[PET-OMat-S (machine-learned potential)] CuAu-I-type GaSb0.5As0.5 (remark: without LO-TO splitting): highest zone-center phonon = 231 cm-1
[HSE06] La2I3Br3 in P-6: calculated smallest direct gap = 3.779 eV
[PET-OMat-S (machine-learned potential)] Ga4P3As in Amm2: volume = 22 Å³/atom
[HSEsol] boron nitride (BN), two-dimensional crystal, +2.25% biaxial strain in its plane: calculated band gap = 5.8 eV
[PET-OMat-S (machine-learned potential)] monoclinic ordered Mo0.5W0.5S2 in P21/c, No. 14, at 5 GPa: volume = 17 Å³/atom
[PBEsol+U] rhombohedral In6TeO12 in R-3, No. 148: calculated band gap = 1.2 eV
[PBEsol] tetragonal Sr2ZrRuO6 in P4/mmm, No. 123 (remark: doubtful): density of states within about 0.2 eV of the Fermi level = 0.291 states/eV per atom
[MACE-MPA-0 (machine-learned potential)] rhombohedral sodium indate (NaInO2) in R-3m, No. 166: lowest optical phonon at the zone centre (negative if imaginary) = 135.5 cm⁻¹
[revPBE] Lu2SSe2 in P-6m2, on the lattice of Y2SSe2: calculated smallest direct gap = 1.659 eV
[rev-vdW-DF2] orthorhombic InBN2 in Cmm2, No. 35: formation energy = 0.0 eV/atom
[PBE] orthorhombic ZrTiCr2Fe2 in Amm2, No. 38, -2% biaxial strain in the (010) plane: longest distance from Cr to its first shell of neighbours = 2.538 Å, strain normal to the (010) plane = 2.028 %
[MACE-MPA-0 (machine-learned potential)] Pb2TiRuO6 in Pmm2, +1.6% biaxial strain in the (001) plane, other dimensions held: energy relative to the unstrained cell = 5.374 meV/atom, mean in-plane stress, positive in tension = 3.978 GPa
[LDA] moschelite (mercurous iodide): calculated smallest direct gap = 1.596 eV
[EAM (force field)] 4H-gold in P63/mmc, No. 194, -1.5% uniaxial strain along [0001]: volume = 17 Å³/atom [measured: unstrained Au (Fm-3m): volume 16.96 Å³/atom (diffraction)]
[SevenNet-l3i5 (machine-learned potential)] kieserite (MgH2SO5) (remark: without LO-TO splitting): highest zone-center phonon = 3158 cm-1 [measured: highest zone-centre phonon 3367 cm⁻¹ (powder, 295 K, FTIR transmission in KBr)]
[PBE] orthorhombic ZrNbTi2O8 in C222, No. 21, +1.6% biaxial strain in the (010) plane: energy relative to the unstrained cell = 4.732 meV/atom, mean in-plane stress, positive in tension = 3.949 GPa
[MACE-MPA-0 (machine-learned potential)] RbKAu2 in Fm-3m, at 2 GPa (remark: without LO-TO splitting): highest zone-center phonon = 116 cm-1
[PBEsol] B1 zirconium nitride: density = 7.450 g/cm³, mean distance to the nearest neighbour = 2.272 Å, lattice constant a = 4.544 Å, mean distance from the Zr site to its 6 nearest neighbours = 2.272 Å [measured: density 7.09 g/cm³ (cubic, 298 K), a = 4.577 Å (fcc)]
[RPBE] MnBiAlTe4, two-dimensional crystal (remark: doubtful): density of states within about 0.2 eV of the Fermi level = 0.122 states/eV per atom, spin polarisation near the Fermi level = 82.33 %
[PBEsol] KCaLuH6 in P-6m2: electron effective mass = 0.67 m_e
[PBE] hexagonal CuInPCl in P-6m2, No. 187: formation energy = 0.1 eV/atom
[PBEsol] Ge6SSe3Te2 in Cm: lowest optical phonon at the zone centre (negative if imaginary) = 41.17 cm⁻¹
[r²SCAN] TiNbC2 in R-3m: density of states within about 0.2 eV of the Fermi level = 0.302 states/eV per atom, mean Fermi velocity = 6.491 10⁵ m/s
[HSE06] tetragonal BaTiO3 in P4mm, +1% biaxial strain in the (001) plane: calculated band gap = 3.3 eV [measured: unstrained BaTiO3 (P4mm): band gap 3.2 eV]